Computed values

HSEsol predicts that magnesium incorporated on the antimony sublattice in layered perovskite caesium antimony bromide (25% Mg doping) has a calculated widest band gap in the vicinity of the Fermi level of 2.603 eV, a calculated ε(lowest unoccupied) − ε(highest occupied) of 0.051 eV and a max. atomic spin moment ms of 0.109 Bohr magnetons. Measurements on undoped Cs3Sb2Br9 (P-3m1) find an optical gap of 2.3 eV (powder).

r²SCAN gives Sc3AlN4(11-20) surface (R-3m, No. 166) (7.8 Å slab) a VBM depth below vacuum of 3.45 eV.

PET-OMat-S (machine-learned potential) predicts that Sc2Ge2Se3S2 (P-3m1) (remark: doubtful: it includes the strain energy of another functional's geometry) has an enthalpy of formation of -1.01 eV atom⁻¹.

r²SCAN predicts that Pb substituting for Tl in NaTlIn2C2 (P-6m2) (1 in 4) has a mean density of states in a window of roughly ±0.4 eV centred on EF of 0.266 states/eV per atom.

PBEsol gives zirconium incorporated on the bismuth sublattice in K2BiNbO6 (Fm-3m, No. 225) (on 1 of 4 sublattice sites) a substitution energy of -6.74 eV.

rSCAN gives SnSiGe2 (Pmm2, No. 25) a mean density of states in a window of roughly ±0.4 eV centred on EF of 0.031 states/eV per atom.

r²SCAN gives a neutral Co vacancy in CoCl2 (C2/m) (36-atom cell, Co-rich) (remark: doubtful: it includes the strain energy of another functional's geometry) a formation energy E_f of 3.08 eV.

r2SCAN+rVV10 gives a sheet of VPt2Se6 (C2/m) (1 layer) (remark: doubtful: the cell's symmetry or starting geometry may have kept it from a lower structure) an electron work function of 5.55 eV.

SevenNet-l3i5 (machine-learned potential) predicts that TiV3Pd4Si4 (Pm) has an incompressibility of 177 GPa.

PBEsol gives the (010) face of SiO2 (silicon(IV) oxide) (Pna2_1, No. 33) (10.6 Å slab) a calculated Eg^dir of 3.744 eV. In the lab, bulk SiO2 (P42/mnm) shows an optical gap of 8.75 eV (single crystal, 290 K, optical absorption threshold).

PBEsol gives K10Au2AsP3 (P3m1, No. 156) an enthalpy of formation of -0.39 eV atom⁻¹.

r²SCAN predicts that the (11-20) surface of NiAs-type CrSb (P63/mmc) (8.0 Å film) (remark: doubtful: it includes the strain energy of another functional's geometry) has a surface energy γ of 1.05 J m-2.

SevenNet-0 (machine-learned potential) gives carbon incorporated on the phosphorus sublattice (site 3 of 3) in Ga2PAs (C2, No. 5) (on 1 of 9 sublattice sites) a substitution energy of 2.95 eV.

PBE predicts that Sn substituting for Ga in CuAu-ordered GaAlAs2 (P-4m2) (1 in 8) (remark: doubtful: it includes the strain energy of another functional's geometry) has a substitution energy of 1.36 eV.

PBEsol gives CaPbZr2O6 (Pmm2, No. 25) (remark: doubtful) a me* of 0.88 m0.

PBE predicts that a neutral missing manganese atom in Ruddlesden-Popper Sr2MnO4 (supercell of 28 atoms) has an average outward breathing displacement of the defect's nearest neighbours of 0.200 Å and a greatest distance moved by any host atom of 0.302 Å.

r2SCAN+rVV10 gives PtNi2CuAl6(11-20) surface (P3m1, No. 156) (4.1 Å slab) an electron work function of 4.74 eV.

LDA gives a (001)-oriented slab of MgCuAl2 (around 7 Å in thickness) a mean density of states in a window of roughly ±0.2 eV centred on EF of 0.475 states/eV per atom.

WC predicts that YAuPb(110) surface (F-43m, No. 216) (14.3 Å slab) has a mean density of states in a window of roughly ±0.2 eV centred on EF of 0.387 states/eV per atom.

r2SCAN+rVV10 gives Sb4Se3Te3 (P2/m, No. 10) an enthalpy of formation of -0.19 eV atom⁻¹.

LDA predicts that wurtzite SiGe(11-20) surface (P6_3mc, No. 186) (H-passivated thin film, t = 3.9 Å) has a VBM depth below vacuum of 5.41 eV.

AM05 gives α-lithium metaborate(010) surface (10.9 Å slab) a VBM depth below vacuum of 6.40 eV.

r²SCAN gives Mn3Sn (P6_3/mmc, No. 194) a magnetic moment of 2.07 Bohr magnetons per atom.

WC predicts that KO3Br(11-20) surface (R3m, No. 160) (8.9 Å slab) (remark: doubtful: it includes the strain energy of another functional's geometry) has a surface energy γ of 0.14 J m-2.